Simulation summary

At the PBEsol level, inverse Heusler Fe2CoSi (space group F-43m) (remark: without LO-TO splitting) shows a highest zone-center phonon of 341 cm-1.

When CoTa2 (I4/mcm) is measured, the volume is 15.49 Å³/atom (diffraction). According to PBEsol, CoTa2 (space group No. 140) has a volume of 15.1 Å³/atom.

At the r2SCAN level, Al4In3P3As4 (space group No. 160) shows a volume of 24.1 Å³/atom.

According to AM05+SOC, AuScMg2 (space group No. 216) has a theoretical band gap of 0.00 eV.

At the vdW-DF-C09 level, TlAuBr4 (space group No. 12) shows a volume of 29.9 Å³/atom.

According to PET-OMat-S (machine-learned potential), AgLa3Mg2 (space group No. 123) has a shear modulus (Hill average) of 16.04 GPa, a Young's modulus (Hill average) of 42.02 GPa, an elastic constant C11 of 49.08 GPa, an elastic constant C12 of 33.35 GPa, an elastic constant C13 of 31.67 GPa and an elastic constant C33 of 41.91 GPa.

According to PBEsol, SrIrZn2 (space group R3m) has a density of states within about 0.2 eV of the Fermi level of 0.481 states/eV per atom, a mean Fermi velocity of 4.336 10⁵ m/s, a shear modulus (Hill average) of 25.96 GPa, a Young's modulus (Hill average) of 69.11 GPa, an elastic constant C11 of 149.4 GPa and an elastic constant C12 of 85.44 GPa.

At the LDA level, Sc3CoCu2 (space group P2/m) shows a theoretical band gap of 0.00 eV.

According to PET-OMAD-S (machine-learned potential), CrW3 (space group No. 223) has a shear modulus (Hill average) of 136.7 GPa, a Young's modulus (Hill average) of 354.5 GPa, an elastic constant C11 of 562.3 GPa, an elastic constant C12 of 154.8 GPa, an elastic constant C44 of 104.1 GPa and a Poisson's ratio (Hill average) of 0.297.

Measurements on TaN (hexagonal) find a formation enthalpy of -251 kJ/mol, or -1.3 eV/atom (298 K). At the r²SCAN+SOC level, tantalum nitride (TaN) (space group No. 194) shows a formation energy of -1.06 eV/atom.

At the rVV10 level, In2S2Te (space group No. 160) (remark: without LO-TO splitting) shows a highest zone-center phonon of 244 cm-1.

According to rVV10, Sn3ZrTeSe7 (space group No. 6) has a volume of 28.0 Å³/atom.

In the lab, unstrained RuO2 (P42/mnm) shows a plasma energy of 5.22 eV (Drude term of Drude-Lorentz fit, bulk). According to PBEsol, rutile-type ruthenium dioxide (biaxially strained by +3% in the (110) plane) has a density of states within about 0.2 eV of the Fermi level of 0.622 states/eV per atom, a Drude plasma energy (mean over directions) of 3.462 eV, a resistivity times mean free path, ρλ (mean over directions) of 12.25 10⁻¹⁶ Ω m², an energy relative to the unstrained cell of 37.02 meV/atom and a mean in-plane stress, positive in tension of 18.12 GPa.

At the SevenNet-l3i5 (machine-learned potential) level, GaAg4Y (space group No. 216) shows a shear modulus (Hill average) of 19.33 GPa, a Young's modulus (Hill average) of 53.67 GPa, an elastic constant C11 of 99.42 GPa, an elastic constant C12 of 70.59 GPa, an elastic constant C44 of 23.52 GPa and a Poisson's ratio (Hill average) of 0.389.

At the LDA level, lutetium tantalate (LuTaO4) (space group No. 119) (remark: doubtful: the cell is unstable against strain in DFT) shows a shear modulus (Hill average) of 42.13 GPa, a Young's modulus (Hill average) of 117.5 GPa, an elastic constant C11 of 385.3 GPa, an elastic constant C12 of 107.2 GPa, an elastic constant C13 of 136.9 GPa and an elastic constant C33 of 205.8 GPa.

According to r2SCAN, In2YRbF6 (space group No. 146) (6 GPa) (remark: without LO-TO splitting) has a highest zone-center phonon of 466 cm-1.

At the r²SCAN+D3(BJ)-ATM level, NbTiBa2O6 (space group No. 225) shows a formation energy of -3.33 eV/atom.

According to HSE06, Y4Se3S (space group Pm-3m) (remark: doubtful: the k-mesh, or the interpolation on it, may be too coarse) has a density of states within about 0.2 eV of the Fermi level of 0.557 states/eV per atom.

At the HSEsol level, Ta2Mg2O7 (space group No. 12) shows a lowest optical phonon at the zone centre (negative if imaginary) of 25.14 cm⁻¹.

According to r2SCAN, ScTi2N3 (space group Immm) has a density of states within about 0.2 eV of the Fermi level of 0.347 states/eV per atom, a Drude plasma energy (mean over directions) of 6.063 eV and a resistivity times mean free path, ρλ (mean over directions) of 8.883 10⁻¹⁶ Ω m².

According to PBEsol, InAu3Sc4 (space group No. 166) (1.5 GPa) has a density of states within about 0.2 eV of the Fermi level of 0.807 states/eV per atom.

At the HSE06 level, CuRu2NbMo2 (space group No. 99) shows a density of states within about 0.2 eV of the Fermi level of 0.773 states/eV per atom.

At the OFR2 level, PdTi4 (space group No. 139) shows a density of states within about 0.2 eV of the Fermi level of 1.327 states/eV per atom.

At the r2SCAN level, ordered Ge0.8Sn0.2 (space group No. 12) shows a mean distance from Sn to its 4 nearest neighbours of 2.629 Å.

In the lab, WRu (phase not stated) shows a band gap of 0 eV (a metal, no gap). At the r²SCAN+SOC level, WRu (space group P-1) shows a theoretical band gap of 0.00 eV.

When unstrained Ga4SrO7 (C2/c) is measured, the volume is 14.11 Å³/atom (diffraction). At the PBEsol level, Ga4SrO7 (space group No. 15) (uniaxially strained by +0.75% along [010]) shows a volume of 14.2 Å³/atom.

At the PBEsol+DMFT level, D019 Co3W (space group No. 194) shows a largest lasting moment of a d shell in the paramagnet of 0.234 μB, a largest instantaneous moment of a d shell of 1.462 μB and a mass enhancement of the quasiparticles of 1.520.

According to WC, zinc-blende Si0.5Ge0.5 (space group No. 216) (uniaxially strained by +3.6% along [001]) has a theoretical smallest direct gap of 1.208 eV.

At the rigid-ion Morse (force field) level, ZnCa2O3 (space group No. 71) shows a volume of 12.7 Å³/atom.

At the PBEsol+DMFT level, PdFe4Hf (space group No. 216) shows a largest lasting moment of a d shell in the paramagnet of 1.565 μB, a largest instantaneous moment of a d shell of 2.265 μB and a mass enhancement of the quasiparticles of 3.583.

At the PBEsol level, YNa3O3 (space group No. 221) shows an electron effective mass of 0.37 m_e.

At the HSE06 level, AuAgNb (space group No. 194) shows a formation energy of 0.06 eV/atom.